DFT (PBEsol) predicts that a (0 1 0)-oriented ZrTiSi<sub>2</sub> surface (P2<sub>1</sub>/m, monoclinic) (t<sub>film</sub> = 5.5 Å) has a surface energy of 2.06 J/m^2.

DFT (PBE) predicts that a (0 1 0)-oriented K<sub>2</sub>NaAlAs<sub>2</sub> surface (Ibam, orthorhombic) (t<sub>film</sub> = 7.6 Å) has an average distance from each atom to its closest neighbor of 2.872 Å, a film thickness (nucleus to nucleus) of 5.242 Å and a min. internuclear distance of 2.565 Å.

revPBE predicts that the Cu<sub>Zn</sub> defect (site 2 of 3) in 6H-zinc monosulfide (P6<sub>3</sub>mc, hexagonal) (1 out of 18) (remark: doubtful: it includes the strain energy of another functional's geometry) has a substitution energy E<sub>sub</sub> of 1.82 eV.

r2SCAN meta-GGA predicts that a neutral Li vacancy in LiFeP (P4/nmm) (24-atom cell) has a density of electronic states g(E) within roughly 0.4 eV on either side of the Fermi level of 0.656 states/eV per atom.

DFT (PBEsol) predicts that LiAgNb2N3F3 (C2) (remark: doubtful) has a ⟨ε<sub>∞</sub>⟩ of 9.024 and a mean long-wavelength refractive index of 3.004.

MS2 gives Si<sub>4</sub>C<sub>3</sub>Ge (Amm2, orthorhombic) a density of electronic states g(E) within roughly 0.4 eV on either side of the Fermi level of 0.095 states/eV per atom.

DFT (PBEsol) gives the Ta<sub>Hf</sub> defect in HfNb<sub>2</sub>CN<sub>2</sub> (P-3m1, trigonal) (1 out of 4) a substitution energy E<sub>sub</sub> of 1.76 eV.

DFT (PBEsol) gives germanium(II) sulfide (R3m, rhombohedral) a mean atomic volume of 19.3 Å³/atom. Experiment gives GeS (Pnma) a volume of 20.48 Å³/atom (diffraction).

HSE03 gives a free-standing 2D crystal of Al<sub>2</sub>SeS (R3m, rhombohedral) (1-layer) a calculated smallest valence-to-conduction band gap at the same k-point of 3.310 eV.

r²SCAN+rVV10 predicts that the (100) surface of Ni2CuSn (Ama2) (8.5 Å film) has a workfunction of 4.81 eV.

PET-OMat-S (machine-learned potential) gives the neutral V<sub>Pd</sub> defect in PdTeSe (P3m1, trigonal) (pure-element reservoirs, 27-atom supercell) a formation energy E<sub>f</sub> of 1.48 eV.

DFT (PBE) predicts that Sc<sub>3</sub>Zr<sub>3</sub>FeTe<sub>2</sub> (Amm2, orthorhombic) has a density of electronic states g(E) within roughly 0.4 eV on either side of the Fermi level of 1.023 states/eV per atom.

DFT (PBE) gives a (0 0 1)-oriented NaSi<sub>2</sub> surface (P4<sub>1</sub>32, cubic) (t<sub>film</sub> = 6.4 Å) (remark: doubtful: it includes the strain energy of another functional's geometry) a surface energy of 0.53 J/m^2.

DFT (PBE) predicts that a (1 1 0)-oriented zincblende gallium monoarsenide surface (F-43m, cubic) (t<sub>film</sub> = 8.2 Å) has a conduction band minimum below the vacuum level of 3.88 eV. In experiments on the (110) surface of GaAs (F-43m), the electron affinity is 4.07 eV (single crystal, (110) face, photoelectric threshold minus gap).

rev-vdW-DF2 gives Cu<sub>2</sub>ReBr<sub>6</sub> (R-3, rhombohedral) a magnetization M of 0.33 μ_B/atom.

r²SCAN+D4 gives disilicon dinitride oxide (Cmc2<sub>1</sub>, orthorhombic) a calculated E<sub>gap</sub> of 5.63 eV.